r²SCAN gives the (112̄2) surface of Zr₅ZnPb₃ intermetallic (P6₃/mcm, No. 193) a work function of 3.9 eV.
r²SCAN predicts that La₂Mn₂O₃Se₂ (I4/mmm, No. 139) has a bulk modulus of 83 GPa.
HSE06 gives GdInO3 (P63cm) a calculated band gap of 3.5 eV.
AFQMC on cohesion (against r²SCAN+rVV10) gives InAlTe₃ (indium aluminum telluride) (Cm, No. 8) a correction by AFQMC to the cohesive energy of -0.08 eV per atom.
r²SCAN+DMFT at 600 K with a fixed double counting, paramagnetic gives FeAl₆Ge₂ (iron aluminum germanide) (P6̄2m, No. 189) a paramagnet's gap by DMFT of 0.0 eV, a mass enhancement by DMFT of 1.12, an electronic heat capacity coefficient γ by DMFT, per formula unit of 6.1 mJ/(mol K²), a largest instantaneous local moment along one axis by DMFT of 1.58 μB and a paramagnet's largest lasting local moment along one axis by DMFT of 0.14 μB.
HSE06 predicts that BaZn2F6 (P-31m) has a calculated least direct gap of 7.31 eV and a calculated band gap with spin-orbit coupling of 7.11 eV.
PBEsol+DMFT at 600 K with U = 5.6 eV and a fixed double counting, paramagnetic predicts that HfFe₆Ga₆ intermetallic (Immm, No. 71) (u: 5.6, double counting: fixed, bands: pbesol, kelvin: 600) has a paramagnet's gap by DMFT of 0.0 eV, a mass enhancement by DMFT of 3.55, an electronic heat capacity coefficient γ by DMFT, per formula unit of 251.7 mJ/(mol K²), a paramagnet's largest lasting local moment along one axis by DMFT of 1.44 μB and a largest instantaneous local moment along one axis by DMFT of 2.16 μB.
HSE06 gives AlSiCN (Pca21) a calculated least direct gap of 4.34 eV.
In experiments on CdCN2 (R-3m), the volume is 13.10 Å³/atom (diffraction). AFQMC on the volume (with the RPA's size correction) predicts that CdCN2 (R-3m) has a bulk modulus by AFQMC of 98.9 GPa, a volume by AFQMC of 13.05 Å³ per atom and a correction by AFQMC to the volume of -1.2 %.
r²SCAN+DMFT at 600 K with a fixed double counting, paramagnetic predicts that HfCoGe₂ (hafnium cobalt germanide) (Pbam, No. 55) (double counting: fixed, bands: r2scan, kelvin: 600) has a paramagnet's gap by DMFT of 0.0 eV, a mass enhancement by DMFT of 1.30, an electronic heat capacity coefficient γ by DMFT, per formula unit of 8.9 mJ/(mol K²), a paramagnet's largest lasting local moment along one axis by DMFT of 0.25 μB and a largest instantaneous local moment along one axis by DMFT of 1.41 μB.
r²SCAN gives the (101̄1) surface of TmPt₂B (thulium platinum boride) (P6₂22, No. 180) a work function of 3.3 eV.
r²SCAN predicts that BaNb₂O₃(PO₄)₂ (0001) (R3̄m, No. 166) has an ionization energy of 5.3 eV.
r²SCAN gives WCo₇ intermetallic (P6̄m2, No. 187) a shear modulus of 98 GPa and a Young's modulus of 257 GPa.
r²SCAN gives ordered BeSe₀.₅S₀.₅ (R3m, No. 160) a formation energy of -1.1 eV per atom.
r²SCAN predicts that potassium hexafluorohafnate (Fm3̄m, No. 225) has a magnetic moment of 0.0 μB per atom.
PBEsol gives Sc₂Ni₂Pb intermetallic (Cmmm, No. 65) (compare: mixture) a band gap in PBEsol of 0.00 eV.
HSE06 gives anti-Ruddlesden–Popper Ca₄As₂O a calculated least direct gap of 2.19 eV.
r²SCAN predicts that Ti₂VC₃ (titanium vanadium carbide) (Immm, No. 71) has a shear modulus of 210 GPa and a Young's modulus of 505 GPa.
HSE06 gives Sc₂In₄O₉ (scandium indium oxide) (P3̄c1, No. 165) a calculated least direct gap of 4.14 eV.
r²SCAN gives Ta₂Co intermetallic (I4/mcm, No. 140) a density of 15.23 g/cm³, an energy above competing phases of -39 meV/atom, a cohesive energy of 7.06 eV/atom and a states at Fermi level of 0.80 per eV per atom.
When HgIn2Se4 (I-4) is measured, the band gap is 1.45 eV. HSE06 gives defect chalcopyrite mercury indium selenide a calculated least direct gap of 1.45 eV.
r²SCAN predicts that SrZrSi₂O₇ (P2₁/c, No. 14) has a magnetic moment of 0.0 μB per atom.
r²SCAN gives NaCaP (F-43m) a shear modulus of 26 GPa and a Young's modulus of 65 GPa.
r²SCAN predicts that TlSe-type In₀.₅Ga₀.₅Te (I4/mcm, No. 140) has a density of 5.90 g/cm³, an energy above competing phases of 103 meV/atom and a cohesive energy of 2.80 eV/atom.
r²SCAN predicts that Sc₃CuGa₂ intermetallic (P3̄m1, No. 164) has a volume of 18 Å³ per atom.
r²SCAN gives the (110) surface of NbMo₅ intermetallic (Cmmm, No. 65) a surface energy of 3.2 J/m².
r²SCAN gives Cs₂ZrBi₂ intermetallic (Ibam, No. 72) a formation energy of -0.5 eV per atom.
r²SCAN+rVV10 predicts that Na2InCl5 (Cmcm) has a shear modulus of 6 GPa and a Young's modulus of 15 GPa.
r²SCAN predicts that the (001) surface of Fe₅Ni₂ intermetallic (I4/mmm, No. 139) has a surface energy of 2.2 J/m².
r²SCAN predicts that ordered BeTe₀.₅Se₀.₅ (P4̄m2, No. 115) has a bulk modulus of 68 GPa.
r²SCAN with spin-orbit coupling in second variation gives Fe₂Ni₉Cu intermetallic (P4/mmm, No. 123) an orbital moment of the most magnetic atom in r2SCAN of 0.043 μB.
r²SCAN predicts that the (011) surface of CrMnSi2 (P21) has a surface energy of 2.0 J/m².